DFT results

| formula | symmetry | case | functional | remark | result | lab value |
|---|---|---|---|---|---|---|
| (010) orthorhombic TiIrO4 surface | No. 65 | 9.7 Å film | RPBE | doubtful: it includes the strain energy of another functional's geometry | γ_surf 0.70 J/m² | - |
| trigonal H2CdO2 | No. 164 | - | rev-vdW-DF2 | - | unit cell dimension a 3.545 Å; c-axis lattice parameter 4.611 Å; mass density 4.845 g/cm3; mean NN distance 1.249 Å; mean interlayer d-spacing 4.611 Å | a = 3.47 Å (brucite), density = 4.8 g/cm³ (298 K) |
| trigonal SnSTe | No. 156 | atomically thin sheet, 4 layers | rev-vdW-DF2 | - | computed bandgap 0.00 eV | - |
| (001) orthorhombic RuIr surface | No. 59 | 14.2 Å film | GGA-PBE | - | γ_surf 3.47 J/m² | - |
| Pb3S2Se | P-3m1 | In substituting for Pb (next to 6 S), 1 in 12 | GGA-PBEsol | - | energy of substitution 0.51 eV | - |
| trigonal BaSrPt2As2 | No. 164 | K substitutional on Ba, 1 in 4 | GGA-PBEsol | - | unit cell dimension a 4.245 Å; c-axis lattice parameter 9.337 Å; mean dopant-site bond length (CN = 12) 3.472 Å; relative change in volume per atom -0.091 % | - |
| hexagonal TaNbS4 | No. 194 | neutral vacancy on the S sublattice (next to 3 Ta), 36-atom cell, from the pure elements | PBE+D3(BJ) | - | formation energy E_f 3.22 eV | - |
| CuAl2-type Zr2Ni | - | Ta substitutional on Zr, 1 in 16 | r²SCAN | - | density of states within about 0.4 eV of the Fermi energy 1.059 states/eV per atom | - |
| 1T-tantalum disulfide | No. 164 | atomically thin sheet, 3 layers | revPBE | - | work function Φ 5.04 eV | TaS2 (P-3m1): work function = 5.2 eV |
| (0001) rhombohedral Zr3C2 surface | No. 167 | 5.4 Å film | r²SCAN | - | work function Φ 4.21 eV | - |
| HfSeTe | - | neutral vacancy on the Te sublattice in a sheet, under +2% of biaxial strain in its plane, 36-atom cell | GGA-PBE | doubtful | work function Φ 4.61 eV | - |
| (110) orthorhombic FeCoNi2 surface | No. 47 | 4.0 Å film | GGA-PBEsol | - | net magnetization 1.46 μB/atom | - |
| monoclinic AlIn5As6 | No. 8 | - | PET-OMAD-S (machine-learned potential) | - | formation enthalpy -0.23 eV atom⁻¹ | - |
| monoclinic Y3In3Ga2N8 | No. 8 | - | DFT-LDA | - | electron effective mass 0.17 m_e | - |
| Pb2ZrTiO6 | Imm2 | neutral Zr-on-Ti antisite, 40-atom cell, from the pure elements | GGA-PBEsol | doubtful: it includes the strain energy of another functional's geometry | formation energy E_f -1.06 eV | - |
| GeSSe | P3m1 | sheet, 3 layers | PBE+D3(BJ) | doubtful | work function Φ 5.56 eV | - |
| IrSb3 | Im-3 | neutral Sb vacancy, 32-atom cell | r²SCAN | - | average outward displacement of the defect's nearest neighbors 0.051 Å; maximum atomic displacement in the host lattice 0.422 Å | - |
| Zr3Cu4Si2 | P31m | neutral Si interstitial, 27-atom cell | GGA-PBEsol | - | density of states within about 0.4 eV of the Fermi energy 0.403 states/eV per atom | - |
| rhombohedral ScSbSe2Te | No. 160 | - | PBE+D3(BJ) | doubtful: the gap is so narrow that the bands may be inverted | electron effective mass 0.77 m_e | - |
| NiTeSe | P3m1 | (11-20) surface, 5.5 Å film | GGA-PBEsol | - | work function Φ 4.94 eV | - |
| Ti3Ta2Ru5 | P2/m | - | GGA-PBEsol | - | volume 14.7 Å3/atom | - |
| wurtzite lithium fluoride | - | S substitutional on F, 1 in 18 | PBE+D3(BJ) | - | net spin magnetisation per cell 1 μ_B; maximum local spin moment 0.438 μ_B | - |
| Cd2Al3GaS8 | C2 | - | GGA-PBEsol | doubtful | hole effective mass (harmonic mean over directions) 0.661 m_e | - |
| monoclinic CaY2Te4 | No. 10 | - | PET-OMat-S (machine-learned potential) | - | formation enthalpy -1.50 eV atom⁻¹ | - |
| Ba2TiO4 | I4/mmm | (001) surface, 20.2 Å film | HSE | - | computed bandgap 3.16 eV | - |
| ZrAs2 | Pnma | (001) surface, 4.5 Å film | GGA-PBEsol | - | computed bandgap 0.00 eV | - |
| low cristobalite (silica) | - | (100) slab, 7.6 Å film | PBE0@PBE | - | electron affinity χ 1.52 eV | SiO2 (amorphous): electron affinity = 0.9 eV (300 K, approximate) |
| hexagonal NbWSe4 | No. 187 | - | DFT-LDA | - | density of states within about 0.4 eV of the Fermi energy 0.403 states/eV per atom | - |
| orthorhombic Ti2IrNiSi2 | No. 31 | - | r²SCAN | - | unit cell dimension a 3.735 Å; lattice constant b 6.219 Å; c-axis lattice parameter 7.130 Å; mass density 8.078 g/cm3; mean NN distance 2.434 Å; shortest nearest-neighbor distance 2.346 Å | - |
| (0001) rhombohedral AlGaO3 surface | No. 148 | 13.3 Å film | GGA-PBEsol | - | E_vac − E_VBM 6.65 eV | - |
| HfMoSe2Te2 | - | sheet | GGA-PBEsol | doubtful | work function Φ 4.60 eV | - |
| InP | P63/mmc | - | PET-OMat-S (machine-learned potential) | - | volume 21.6 Å3/atom | InP (F-43m): volume = 25.27 Å³/atom (diffraction) |